Crystal	Space group	Case	Theory	Remark	Result	experimental value
NbSe2	-	V(Se)^0 in a sheet, 36-atom supercell	DFT-PBEsol	-	work function 5.39 eV	-
In5Al2GaTe8	C2	-	DFT (LDA)	doubtful: it includes the strain energy of another functional's geometry	alloy formation enthalpy from the C2 parent compounds In5Ga3Te8 and In5Al3Te8 -28.78 meV per atom	-
Al2PAs	Cm	V(Al)^0 (site 1 of 6), 48-atom supercell, elemental reference states	MACE-MPA-0 (machine-learned potential)	-	ΔE_f 3.68 eV	-
α-quartz GeO2 (0001)	P3221	slab thickness = 7.7 Å	HSE06@PBE	-	ionisation energy 9.63 eV	-
zinc blende GaP (1 1 0)	F-43m	slab thickness = 17.3 Å	MS2	-	electron affinity 4.29 eV	electron affinity 3.74 eV ((110) face, photoemission ionisation energy less the band gap)
RuIr2NiAl4	Pmmm	-	DFT-r2SCAN	-	bulk elastic modulus 224 GPa	-
InGa3O6	Cm	N(O) (site 6 of 6), on 1 of 18 sublattice sites	HSE06@PBE	-	theoretical largest eigenvalue gap in the neighborhood of the Fermi level 3.301 eV; theoretical occupied-unoccupied gap 3.301 eV; net spin magnetisation per cell 1 μB; maximum local spin moment 0.307 μB	(In0.25Ga0.75)2O3 (alloy): band gap 4.55 eV (PLD film)
Sn2CGe (11-20)	R3m	slab thickness = 5.8 Å	DFT (LDA)	-	electron affinity 4.39 eV	-
AlBNAs	R3m	-	DFT-PBEsol	-	V/N 12.4 A^3/atom	-
W2Ni3Si	P63/mmc	-	DFT-r2SCAN	-	theoretical VBM–CBM gap 0.00 eV	-
NbSiAs	P4/nmm	(100) surface, 8.7 Å film	DFT-PBEsol	-	work function 4.60 eV	-
Janus SnSSe	P3m1	two-dimensional (2D) nanosheet, 4-layer slab	DFT (LDA)	-	theoretical VBM–CBM gap 0.48 eV	SnSSe (alloy, P-3m1): band gap 1.59 eV (nanostructure, diffuse reflectance)